Computed values

zinc-blende InSb (F-43m); DFT-LDA; mean atomic volume: 33.8 Å3/atom; vs observed: volume 33.98 Å³/atom (diffraction)
NbS2 (P-3m1), sheet, 2 layers; PBE+D3(BJ); mean nearest-neighbour distance: 2.468 Å; distance between the outermost atomic planes: 8.851 Å; average interlayer distance d: 5.739 Å
SnSiO$_4$ (Cmmm), Ag on the Si site, 1/4 substitution; GGA-PBEsol; substitution energy E$_{sub}$: 8.87 eV
TiTaCoAl$_3$(0 1 0) (Amm2), 3.8 Å slab; DFT-LDA (remark: doubtful: it includes the strain energy of another functional's geometry); surface formation energy: 2.05 J/m^2
CoWP (Pnma), (010) surface, 3.8 Å film; GGA-PBE; mean nearest-neighbour distance: 2.305 Å; slab thickness d between the centres of the outermost atoms: 2.245 Å; shortest interatomic distance: 2.208 Å
delta′-Ti$_2$N(1 0 0), 8.2 Å slab; PET-MAD-S 1.6 (machine-learned potential); surface formation energy: 2.13 J/m^2
SnBiSbSe$_4$, Ge on the Bi site in a sheet, 1/4 substitution; r²SCAN; lattice parameter a: 4.104 Å; distance between the outermost atomic planes: 10.48 Å; ⟨d⟩ from the doped site to its 6 NNs: 2.899 Å; relative change in area per atom: -1.475 %
IrCu$_5$(1 0 0) (C2/m), 6.3 Å slab; GGA-PBE; density of electronic states g(E) within roughly 0.2 eV on either side of the Fermi level: 0.623 states/eV per atom